{"formula": "TaMnPd₆", "sg": "P6̄m2, hexagonal", "xc": "r2SCAN", "D(E) averaged from about 0.2 eV below to about 0.2 eV above EF [states/eV per atom]": 0.282, "spin polarization around the Fermi energy [%]": 3.51, "maximum spin magnetic moment on a single atom [Bohr magnetons]": 4.308}
{"formula": "antiperovskite tetracobalt nitride", "case": "uniaxially strained by -2% along [001]", "xc": "PBEsol", "D(E) averaged from about 0.2 eV below to about 0.2 eV above EF [states/eV per atom]": 1.335, "spin polarization around the Fermi energy [%]": -77.27, "maximum spin magnetic moment on a single atom [Bohr magnetons]": 1.894, "magnetocrystalline anisotropy energy (MAE, easy axis positive) [meV atom⁻¹]": 0.012, "magnetocrystalline anisotropy energy per unit volume (positive values favor an easy axis) [MJ/m³]": 0.189, "orbital magnetic moment of the most magnetic element [Bohr magnetons]": 0.063, "measured": "Co4N (Pm-3m): ordered moment = 1.43 μB (film, for Co, 300 K, XMCD)"}
{"formula": "In₂SiSTe₂", "sg": "P3m1, trigonal", "xc": "optPBE-vdW", "D(E) averaged from about 0.2 eV below to about 0.2 eV above EF [states/eV per atom]": 0.251}
{"formula": "LaGe₃", "sg": "P6₃/mmc, hexagonal", "xc": "PBEsol+SOC", "remark": "doubtful", "D(E) averaged from about 0.2 eV below to about 0.2 eV above EF [states/eV per atom]": 0.370}